Computed values

| Crystal | Symmetry | System | Theory | Remark | Result | experiment |
|---|---|---|---|---|---|---|
| In4GaBi5 | I-4m2 | - | PET-OMAD-S (machine-learned potential) | - | min. optical phonon freq. at Γ (imag. as negative) 24.71 cm^-1 | - |
| HfSnPb2S6 | Amm2 | on the lattice of Pb2SnTiS6 | DFT (PBEsol) | doubtful | hole effective mass m_h* harmonically averaged over directions 1.622 m_e | - |
| L12 Ni3Ge | - | - | r2SCAN meta-GGA | - | V/N 11 Å³/atom | - |
| AgAuO | F-43m | - | AM05 | - | average DOS within approximately ±0.2 eV of the Fermi level 0.995 states/eV per atom; average Fermi velocity 1.412 10⁵ m/s | - |
| Sr2ZrSnO6 | Amm2 | at 2 GPa | RPBE | - | V/N 14 Å³/atom | - |
| YOs3Pb2 | P6/mmm | at 3 GPa | DFT (PBEsol) | - | unit cell dimension a 5.586 angstrom; c 4.381 angstrom; crystal density 15.07 g/cc; avg. NN distance r_NN 2.804 angstrom; average distance from the Y site to its 18 nearest neighbors 3.441 angstrom | - |
| Al4HfBa | F-43m | +1% biaxial strain in the (111) plane | DFT (PBE) | - | unit cell dimension a 8.015 angstrom; crystal density 5.467 g/cc; avg. NN distance r_NN 2.967 angstrom; d_min(Al–first shell) 2.804 angstrom; distance from aluminum to the furthest atom in its first coordination sphere 2.875 angstrom; relative change in the (111) interplanar spacing -0.879 % | - |
| NbMoNi6 | P-6m2 | - | MACE-MPA-0 (machine-learned potential) | - | V/N 12 Å³/atom | - |
| SnAu3 | P-6m2 | at 10 GPa | LAK | - | average DOS within approximately ±0.2 eV of the Fermi level 0.284 states/eV per atom; average Fermi velocity 12.11 10⁵ m/s | - |
| Sn4Cu3Au | P-3m1 | - | PET-MAD-S 1.6 (machine-learned potential) | - | V/N 20 Å³/atom | - |
| PbSnAsBi | R3m | - | revPBE | - | average DOS within approximately ±0.2 eV of the Fermi level 0.464 states/eV per atom; average Fermi velocity 6.841 10⁵ m/s | - |
| monoclinic scandium oxide | - | +3% uniaxial strain along [001] | rigid-ion Morse (force field) | - | V/N 12 Å³/atom | unstrained Sc2O3 (Ia-3): volume 11.92 Å³/atom (diffraction) |
| Ru2CB | R-3m | - | DFT-LDA | - | E_form 0.5 eV atom⁻¹ | - |
| Sb2Fe4O9 | Cc | - | r2SCAN meta-GGA | - | net spin moment 1.1 μB/atom | - |
| nickel tungstate | P2/c | +2% uniaxial strain along [100] | r2SCAN meta-GGA | not the ground state | net spin moment 0.3 μB/atom | - |
| ordered Sn0.5Ge0.25Si0.25 | P3m1 | +3% uniaxial strain along [0001], other dimensions held | PET-OMAD-S (machine-learned potential) | - | strain energy 7.709 meV atom⁻¹; stress along the uniaxial loading direction (positive for tension) 2.946 GPa | - |
| hexagonal boron nitride | - | +0.75% biaxial strain in the (0001) plane | DFT-LDA | - | strain energy 3.360 meV atom⁻¹; direction-averaged in-plane stress σ_ip (positive for tension) 8.025 GPa | - |
| Ti2NbHfO8 | P422 | - | DFT (PBEsol) | - | crystal density 6.793 g/cc; avg. NN distance r_NN 1.924 angstrom; unit cell dimension a 5.002 angstrom; c 4.838 angstrom; average distance from the Nb site to its 8 nearest neighbors 2.138 angstrom | - |
| SnSi4CGe4 | R3m | at 2 GPa | r2SCAN meta-GGA | - | average DOS within approximately ±0.2 eV of the Fermi level 0.103 states/eV per atom | - |
| NbTi3O8 | C222 | - | DFT (PBEsol) | - | net spin moment 0.0 μB/atom | - |
| B2 IrAl | Pm-3m | - | CHGNet 0.3.0 (machine-learned potential) | - | G_VRH 58.64 GPa; Hill Young's modulus E_H 161.8 GPa; C11 281.5 GPa; C12 194.7 GPa; C44 71.73 GPa; VRH Poisson's ratio 0.379 | - |
| ordered Hf0.25Zr0.5Ti0.25O2 | I-4 | +3% uniaxial strain along [001] | DFT (PBEsol) | - | calculated E_gap 3.4 eV | - |
| AlGa5N6 | R3 | +0.8% uniaxial strain along [0001] | HSE06@PBE | - | calculated minimum direct band gap 3.255 eV | - |
| Al7RhTi4 | Pmmm | - | PET-OMat-S (machine-learned potential) | - | E_form -0.5 eV atom⁻¹ | - |
| AuTeI | P21/c | - | SevenNet-l3i5+D3(BJ) (machine-learned potential) | doubtful: it relaxed to a cell whose proportions differ from the given one's by over 8% | V/N 30 Å³/atom | volume 32.36 Å³/atom (diffraction) |
| boron phosphide | Fm-3m | - | DFT (PBE) | - | E_form 0.6 eV atom⁻¹ | BP (F-43m): formation enthalpy -115 kJ/mol (give or take 0.024, from β-rhombohedral boron and white phosphorus, at 298 K, by fluorine combustion calorimetry) |
| WSe2 | - | sheet | r2SCAN meta-GGA | - | average electron effective mass 0.32 m_e | - |
| ordered ZnIn0.5Al1.5O4 | Cm | - | SevenNet-l3i5 (machine-learned potential) | - | E_form -2.3 eV atom⁻¹ | - |
| ordered W0.5Mo0.5 | P2/m | +2% biaxial strain in the (001) plane | DFT-LDA | - | average DOS within approximately ±0.2 eV of the Fermi level 0.545 states/eV per atom | - |
| GaAuSe2 | P3m1 | - | DFT (PBE) | - | V/N 27 Å³/atom | - |
| RuCu2Al6 | I4/mmm | at 1.5 GPa | DFT-LDA | - | average DOS within approximately ±0.2 eV of the Fermi level 0.414 states/eV per atom | - |
| PtSnS4 | P3m1 | +0.8% biaxial strain in the (0001) plane | PBE+D3(BJ) | - | relative change in the (0001) interplanar spacing -0.870 % | - |